Calculated properties

epsilon-FeSi in P213 | PBEsol (remark: doubtful: the gap is so narrow that the bands may be crossed or inverted) | calculated energy band gap 0.13 eV [expt.: band gap = 0.07 eV (cubic B20, single crystal, infrared reflectivity)]